Simulation summary

* La2ScInO6 in P2_1/c, No. 14, (001) biaxial strain, ε = +2.4%: GGA-PBEsol longest In–X distance (X = first-shell neighbor) 2.233 Å, out-of-plane strain normal to (001) -2.146 %
* LaBi3O8 in Cm, No. 8, (100) biaxial strain, ε = +3%: GGA-PBEsol hole conductivity effective mass (directional harmonic mean) 2.555 m_e, strain energy 14.89 meV per atom, average in-plane stress (tensile positive) 5.178 GPa
* Al5P3As2 in Imm2: PET-OMAD-S+D3(BJ) (machine-learned potential) Hill shear modulus 39.53 GPa, VRH-averaged elastic modulus E 102.0 GPa, Poisson's ratio (Hill) 0.290, Vickers hardness predicted by an empirical model 5.969 GPa, polycrystalline longitudinal sound velocity 6.666 km s⁻¹, transverse acoustic velocity vT in polycrystalline form 3.623 km s⁻¹
* Ca4Mg7Zn in Amm2, No. 38: GGA-PBEsol longest Zn–X distance (X = first-shell neighbor) 3.557 Å
* La2TiGaO6 in P4/mmm, No. 123, 5 GPa: GGA-PBEsol unit cell dimension a 3.856 Å, cell length c 7.728 Å, D_calc 7.101 g/cm^3, ⟨dNN⟩ 2.079 Å
* wurtzite AlAs in P63mc: r²SCAN transverse acoustic velocity vT in polycrystalline form 3.449 km s⁻¹, Debye temperature from elastic constants 402.0 K [expt.: AlAs (F-43m): Debye temperature 416 K (single crystal)]
* InGaPSb in Pmm2, No. 25: LDA (remark: doubtful: it includes the strain energy of another functional's geometry) heat of formation -0.12 eV per atom
* SiGe in I-4m2, No. 119: GGA-PBE hole conductivity effective mass (directional harmonic mean) 0.121 m_e
* diamond-cubic Ge in Fd-3m, No. 227: GFN1-xTB (tight binding) volume 24.4 Å^3/atom [expt.: volume 22.64 Å³/atom (298 K, diffraction)]
* MnO2 in P4_2nm, No. 102, (001) biaxial strain, ε = -2%: PET-OMat-S+D3(BJ) (machine-learned potential) strain energy 8.879 meV per atom, average in-plane stress (tensile positive) -7.625 GPa
* GeBiSbSe4 in I-4m2, at 8 GPa: GGA-PBEsol volume 23.3 Å^3/atom
* TiNbN2 in P-6m2: GGA-PBEsol DOS within ~0.2 eV of EF 0.454 states/eV per atom, mean Fermi velocity ⟨vF⟩ 3.761 10⁵ m/s
* Ta3Al5 in P4/mmm: r²SCAN D_calc 8.712 g/cm^3, ⟨dNN⟩ 2.797 Å, unit cell dimension a 3.956 Å, cell length c 8.256 Å, mean distance d_avg of the 12 nearest atoms from the Al site 2.838 Å
* Co2PtRuSi4 in Pm: GGA-PBE (remark: doubtful: it includes the strain energy of another functional's geometry) heat of formation -0.57 eV per atom
* tausonite (SrTiO3), -4.5% strain along the [111] axis, no transverse cell relaxation: HSE06 theoretical band-gap energy 3.24 eV [expt.: unstrained SrTiO3 (perovskite, Pm-3m): band gap 3.25 eV (indirect)]
* Cd3SeTe2 in Imm2, -0.75% biaxial strain in the (010) plane: bond-order (force field) strain energy 0.844 meV per atom, average in-plane stress (tensile positive) -0.533 GPa